GdBeB [P-6m2] by r²SCAN -> maximum atomic magnetic moment μ$_{max}$ 7.14 Bohr magnetons, net magnetization 1.97 T, abs((N_↑ − N_↓)/(N_↑ + N_↓)) at E$_{F}$ 28 %, energetic preference for ferromagnetism over the lowest-lying alternative ordering 102 meV per magnetic atom
La$_{2}$Ti$_{2}$Ge$_{2}$H$_{3}$ [I4/mmm] by r²SCAN+rVV10 -> maximum atomic magnetic moment μ$_{max}$ 0.50 Bohr magnetons, net magnetization 0.00 T, abs((N_↑ − N_↓)/(N_↑ + N_↓)) at E$_{F}$ 0.0 %, energetic preference for ferromagnetism over the lowest-lying alternative ordering -2 meV per magnetic atom
Gd$_{3}$Pt$_{4}$ [R-3] by r²SCAN (remark: the magnetic order is undecided) -> maximum atomic magnetic moment μ$_{max}$ 7.03 Bohr magnetons, net magnetization 1.70 T, abs((N_↑ − N_↓)/(N_↑ + N_↓)) at E$_{F}$ 29 %, energetic preference for ferromagnetism over the lowest-lying alternative ordering 3 meV per magnetic atom
K$_{4}$FeCrO$_{8}$ [P2$_{1}$/m] by r²SCAN -> maximum atomic magnetic moment μ$_{max}$ 1.28 Bohr magnetons, net magnetization 0.00 T, energetic preference for ferromagnetism over the lowest-lying alternative ordering -1 meV per magnetic atom
Y3Ni4Si4 [I4/mmm] by r²SCAN -> maximum atomic magnetic moment μ$_{max}$ 0.15 Bohr magnetons, net magnetization 0.08 T, abs((N_↑ − N_↓)/(N_↑ + N_↓)) at E$_{F}$ 1 %
Fe5Sb4 [Imm2] by r²SCAN -> maximum atomic magnetic moment μ$_{max}$ 2.79 Bohr magnetons, net magnetization 0.89 T, abs((N_↑ − N_↓)/(N_↑ + N_↓)) at E$_{F}$ 27 %, energetic preference for ferromagnetism over the lowest-lying alternative ordering 27 meV per magnetic atom
EuAl$_{2}$Ge$_{2}$ [P-3m1] by r²SCAN+rVV10 (remark: the magnetic order is undecided) -> maximum atomic magnetic moment μ$_{max}$ 6.78 Bohr magnetons, net magnetization 0.74 T, abs((N_↑ − N_↓)/(N_↑ + N_↓)) at E$_{F}$ 72 %, energetic preference for ferromagnetism over the lowest-lying alternative ordering 1 meV per magnetic atom [expt.: saturation moment per atom 1.4 μB (trigonal CaAl2Si2-type, single crystal, 2 K, isothermal magnetization)]
FeCuSb [P4/nmm] by r²SCAN -> maximum atomic magnetic moment μ$_{max}$ 2.82 Bohr magnetons, net magnetization 0.63 T, abs((N_↑ − N_↓)/(N_↑ + N_↓)) at E$_{F}$ 22 %, energetic preference for ferromagnetism over the lowest-lying alternative ordering 17 meV per magnetic atom [expt.: ordered moment 1.5 μB (for Fe, neutron powder diffraction), saturation moment per atom 0.5667 μB (polycrystal, 2 K, SQUID magnetometry)]
YNi3 [R-3m] by r²SCAN -> maximum atomic magnetic moment μ$_{max}$ 0.38 Bohr magnetons, net magnetization 0.14 T, abs((N_↑ − N_↓)/(N_↑ + N_↓)) at E$_{F}$ 36 %, energetic preference for ferromagnetism over the lowest-lying alternative ordering 4 meV per magnetic atom [expt.: ordered moment 0.065 μB (for Ni, neutron diffraction), saturation moment per atom 0.03 μB (magnetic measurement)]
V$_{3}$AlN [Cmcm] by r²SCAN -> maximum atomic magnetic moment μ$_{max}$ 0.41 Bohr magnetons, net magnetization 0.00 T, abs((N_↑ − N_↓)/(N_↑ + N_↓)) at E$_{F}$ 0.0 %, energetic preference for ferromagnetism over the lowest-lying alternative ordering -4.9 meV per magnetic atom
LiNiF$_{4}$ [C2/m] by r²SCAN -> maximum atomic magnetic moment μ$_{max}$ 0.87 Bohr magnetons, net magnetization 0.00 T, energetic preference for ferromagnetism over the lowest-lying alternative ordering -6 meV per magnetic atom
FeBrCl [P222$_{1}$] by r²SCAN+rVV10 -> maximum atomic magnetic moment μ$_{max}$ 3.34 Bohr magnetons, net magnetization 0.00 T
HfVCrGa$_{4}$ [P4/nmm] by r²SCAN -> maximum atomic magnetic moment μ$_{max}$ 2.71 Bohr magnetons, net magnetization 0.10 T, abs((N_↑ − N_↓)/(N_↑ + N_↓)) at E$_{F}$ 16 %, energetic preference for ferromagnetism over the lowest-lying alternative ordering -211 meV per magnetic atom
LaMg3Ru2 [P6/mmm] by r²SCAN -> maximum atomic magnetic moment μ$_{max}$ 0.63 Bohr magnetons, net magnetization 0.14 T, abs((N_↑ − N_↓)/(N_↑ + N_↓)) at E$_{F}$ 10 %, energetic preference for ferromagnetism over the lowest-lying alternative ordering 15 meV per magnetic atom
Sr$_{2}$NiNbO$_{6}$ [I4/m] by r²SCAN (remark: the magnetic order is undecided) -> maximum atomic magnetic moment μ$_{max}$ 0.92 Bohr magnetons, net magnetization 0.00 T, abs((N_↑ − N_↓)/(N_↑ + N_↓)) at E$_{F}$ 0.0 %, energetic preference for ferromagnetism over the lowest-lying alternative ordering -1 meV per magnetic atom
Ba$_{2}$RhIr$_{3}$ [R-3m] by r²SCAN -> maximum atomic magnetic moment μ$_{max}$ 0.15 Bohr magnetons, net magnetization 0.04 T, abs((N_↑ − N_↓)/(N_↑ + N_↓)) at E$_{F}$ 12 %, energetic preference for ferromagnetism over the lowest-lying alternative ordering 0.0 meV per magnetic atom